## anatase hafnium oxide (space group I4_1/amd), -2% uniaxial strain along [001]
PBE0 results
computed direct band gap: 7.036 eV
observed: unstrained HfO2 (monoclinic, P21/c): smallest direct gap = 5.61 eV (powder, 300 K, diffuse reflectance)

## ordered GaP0.2As0.2Sb0.6 (space group Imm2)
PBE0 results
computed direct band gap: 1.482 eV

## AgGaSe2O8 (space group C2/m)
r²SCAN0 results
computed direct band gap: 4.472 eV

## barium yttrium oxide (space group Cmcm), on the lattice of BaLa2O4
HSE12s results
computed direct band gap: 4.822 eV